Calculated properties

We ran r2SCAN+rVV10 on tetragonal HfSiO₄ (hafnium silicate) (I4₁/amd, #141) and found that its surface energy weighted by Wulff facet area fractions is 1.65 J/m², its Wulff area fraction of the main facet family is 50 %, its equilibrium morphology flatness is 1, its elongation of the equilibrium crystal shape is 1.38, its sphericity Ψ of the equilibrium particle shape is 0.90 and its formation energy at a particle size of 5 nm is -3.363 eV/atom.
We ran r2SCAN on cubic InWO₃ (Fd3̄m, #227) and found that its ΔE_f is -1.78 eV/atom.
When monoclinic CsC₆O₃NH₄ (001) (P2₁/c, #14) is calculated with r2SCAN, the ionisation energy is 5.38 eV.
When orthorhombic Y₃Pa₃Ge₂Si₉ (Imm2, #44) is calculated with r2SCAN, the bulk elastic modulus is 103 GPa.
We ran r2SCAN on cubic AlRhF₆ (331) (Fm3̄m, #225) and found that its γ_surf is 0.90 J/m².
When Ag3Fe3Ga2Se8 (P-4) is calculated with r2SCAN, the maximum magnetic moment on an individual atom is 3.43 μ_B, the μ_0M_s is 0.00 T, the abs((N_↑ − N_↓)/(N_↑ + N_↓)) at E_F is 0.00 % and the min(E_non-FM) − E_FM is -99 meV per magnetic atom.
We ran HISS on tetragonal Sr₃SiO₅ (tristrontium silicate) (I4/mcm, #140) and found that its calculated HISS band gap is 6.49 eV and its offset of the lowest direct gap above the band gap calculated with HISS is 0.03 eV.
We ran HSE06 on tetragonal TlGaTe₂ (thallium gallium telluride) (I4/mcm, #140) and found that its calculated electronic band gap is 0.90 eV. In experiments on it, the band gap is 1.2 eV (indirect).
We ran QSGW on orthorhombic SrNiO₂ (Pnma, #62) and found that its QSGW direct band gap is 4.88 eV.
We ran r2SCAN, with faces that a learned potential relaxed and DFT didn't on trigonal Mg₂Hf (P3̄m1, #164) (face: (0 0 1)) and found that its E_form of a 5 nm particle from MLFF-relaxed slabs not re-relaxed in DFT is 0.294 eV/atom.
When orthorhombic Fe₃Co₂Ge₃ (Cmcm, #63) is calculated with r2SCAN, the maximum magnetic moment on an individual atom is 2.77 μ_B, the μ_0M_s is 0.00 T and the abs((N_↑ − N_↓)/(N_↑ + N_↓)) at E_F is 0.00 %.
We ran HSE06 on rhombohedral SrCdO₂ (R3̄m, #166) and found that its calculated direct gap E_g^dir is 3.63 eV and its calculated E_g (with SOC) is 3.16 eV.
We ran r2SCAN+rVV10 on tetragonal Ba₂ScSbO₃ (P4/nmm, #129) and found that its magnetic moment per atom is 0.00 μB per atom.
We ran r2SCAN on monoclinic Sn₆Sb₄OTe (Cm, #8) and found that its magnetic moment per atom is 0.00 μB per atom.
We ran r2SCAN on the (131) surface of W3FeB3 (Cmcm) and found that its γ_surf is 3.19 J/m².
When inverse Heusler Fe₂CoSi (F4̄3m, #216) is calculated with r2SCAN, the magnetic moment per atom is 1.31 μB per atom. Measurements on Fe2CoSi (F-43m) find a saturation moment per atom of 1.3 μB (polycrystal, 1.8 K, SQUID magnetometry).
We ran r2SCAN+U on triclinic LiMg₁₄Ni₄TcO₂₀ (P1̄, #2) and found that its volumetric mass density is 4.49 g cm⁻³ and its formation energy with respect to competing phases is 31 meV/atom.
When trigonal Cd₂SF₂ (P3̄m1, #164) is calculated with r2SCAN+rVV10, the magnetic moment per atom is 0.00 μB per atom.
We ran r2SCAN on rhombohedral La₃ThRu₆Os₂ (R3̄m, #166) and found that its volumetric mass density is 11.93 g cm⁻³, its formation energy with respect to competing phases is 35 meV/atom, its cohesion energy is 6.16 eV/atom and its DOS(E_F) is 0.73 per eV per atom.
When Ta3W8N18 (Amm2) is calculated with r2SCAN, the bulk elastic modulus is 286 GPa.
We ran PBEsol on orthorhombic Hf₂TiTa₂OsAu₂ (001) (Pmma, #51) and found that its vacuum work function is 4.84 eV.
When hexagonal Ti₅Si₃C (101̄0) (P6₃/mcm, #193) is calculated with r2SCAN, the vacuum work function is 4.57 eV.
When rhombohedral Ni₂Al₄Se (R3̄m, #166) is calculated with r2SCAN, the bulk elastic modulus is 52 GPa.
When tetragonal Cs₂KYH₄F₂ (I4/mmm, #139) is calculated with r2SCAN, the ΔE_f is -1.47 eV/atom.